With r2SCAN+D4, we obtain for C₆H₈P₂O₄ (space group P2₁/c, No. 14) a volume of 11.7 Å^3/atom.
With DSH, we obtain for KSbF₄ (space group C2, No. 5) a computed minimum direct energy gap of 8.087 eV.
Calculations on MgRuCo₂C (space group P4/mmm, No. 123) (-3% biaxial strain in the (001) plane) with PBEsol yield a mean density of states in a window of roughly ±0.2 eV centred on EF of 0.910 states/eV per atom, a highest spin magnetic moment among all atomic sites of 0.000 μ_B, a strain energy Es of 23.55 meV atom⁻¹ and an avg. in-plane stress (+ = tension) of -13.91 GPa.
Calculations on SrMg₃PbN₄ (space group P1, No. 1) (Cm order with 46% unlike pairs) with evGW@r2SCAN (remark: doubtful: a label or description may not fit the structure that was computed) yield a computed VBM–CBM gap of 1.41 eV.
With PBEsol, we obtain for Na2ReF6 (space group P-3m1) an E_f of -2.33 eV/atom.
Calculations on Hf3Ti3Ge2Si (space group P-62m) with r2SCAN+rVV10 yield a mean density of states in a window of roughly ±0.2 eV centred on EF of 0.463 states/eV per atom.
With HSE06+D3(BJ), we obtain for C₁₆H₆N₄O₄ (space group P2₁, No. 4) (at 4.5 GPa) a computed minimum direct energy gap of 2.063 eV.
Calculations on SrPtF₆ (space group Fm-3m, No. 225) (+4.5% biaxial strain in the (001) plane) with HSE06 yield a computed minimum direct energy gap of 4.742 eV, a strain energy Es of 26.00 meV atom⁻¹ and an avg. in-plane stress (+ = tension) of 4.147 GPa.
Calculations on Tl2SiS3 (space group C2/m) with PET-MAD-S 1.6 (machine-learned potential) yield an E_f of -0.73 eV/atom.
Calculations on KLiNb₂O₆ (space group Amm2, No. 38) with HSE06 yield a computed VBM–CBM gap of 3.77 eV.
When CoO (Fm-3m) is measured, the volume is 9.71 Å³/atom (diffraction). With LDA, we obtain for cobalt(II) oxide (CoO) (space group F-43m, No. 216) (spins parallel) a volume of 9.8 Å^3/atom.
With PBEsol, we obtain for Ru₂P₂SeS (space group P-1, No. 2) (P-1 order with 36% unlike pairs) a computed VBM–CBM gap of 0.43 eV.
With N12, we obtain for TaMoW₄ (space group C2/m, No. 12) a computed VBM–CBM gap of 0.00 eV.
With vdW-DF, we obtain for Ti₆MgS₂ (space group P-62m, No. 189) a mean density of states in a window of roughly ±0.2 eV centred on EF of 0.564 states/eV per atom.
With PBEsol, we obtain for Pd9NiAg2 (space group P4/mmm) (-3% biaxial strain in the (001) plane, other dimensions held) (remark: doubtful) a strain energy Es of 36.05 meV atom⁻¹.
Calculations on Ta₂CrFe (space group P4₂/mmc, No. 131) with PBEsol+SOC (remark: doubtful: it includes the strain energy of another functional's geometry) yield an energy relative to the Fm-3m ordering of 14.54 meV atom⁻¹.